Mg$_2$PBr (space group R3m) by HSE06@PBE => calculated band gap 1.20 eV
monoclinic HfO$_2$, (0 0 1) surface, slab thickness = 13.2 Å by HSE06@PBE => calculated band gap 5.55 eV; vs experiment: bulk HfO2 (monoclinic, P21/c): band gap 5.8 eV
NaBiCl$_4$ (space group C2/m), 2D sheet, 1L nanosheet by HSEsol => calculated band gap 3.69 eV
ordered Cd$_{0.25}$Zn$_{0.75}$O (space group Cm), (0 1 0) surface, slab thickness = 8.3 Å by DFT-PBEsol => calculated band gap 0.99 eV; vs experiment: Cd0.25Zn0.75O (alloy, P63mc): band gap 2.46 eV (film, near-band-edge luminescence)